First-principles data

Formula  Space group  Theory  Volume [Å³ per atom]  experiment
Cs6CdS4  P63mc  r2SCAN+rVV10  37.5  -
La4IrIn  C2/c  r²SCAN  31.6  -
Y3Ag2Zn9  Immm  r²SCAN  17.9  -
BiSb4S8  F-43m  r2SCAN+rVV10  28.0  -
Np2O2IBr  P4mm  r2SCAN+rVV10  22.7  -
La3MnSi2  Pnma  r²SCAN  27.1  -
Hf3Se  Cmcm  r²SCAN  20.0  -
ZrRuRhGa  F-43m  r²SCAN  15.4  -
Co16Ni13  I-43m  r²SCAN  10.8  -
Mg4PtAu3  P4/mmm  r²SCAN  17.0  -
AgCu4F8  C2/m  r2SCAN+U  14.6  -
AsO2 (arsenic dioxide)  P2_1/m  r2SCAN+rVV10  13.8  AsO2 (Pnma): volume = 13.63 Å³/atom (diffraction)
Zn2(O2)F4  C2/m  r2SCAN+rVV10  12.7  -
Sr3AuZn3  C2/m  r²SCAN  28.5  -
BiAlIrO6  P-31c  r²SCAN  12.1  -
ScMgPdPt  F-43m  r²SCAN  16.7  -
Hf2Ru5GaSi2  P4/mbm  r²SCAN  14.8  -
AgMg(SO4)2  P-1  r²SCAN  12.2  -
Ag2Ga2Bi  I4/mmm  r²SCAN  20.6  -
Ca8Si11  Imm2  r²SCAN  22.4  -
Pb5Bi2Te8  P-3m1  r2SCAN+rVV10  34.4  -
Fe2CrO4 (chromium ferrite)  P4_1  r2SCAN+U  10.6  -
La2GaAl2  C2/m  r²SCAN  26.3  -
YMg4Cu  Cmmm  r²SCAN  22.0  -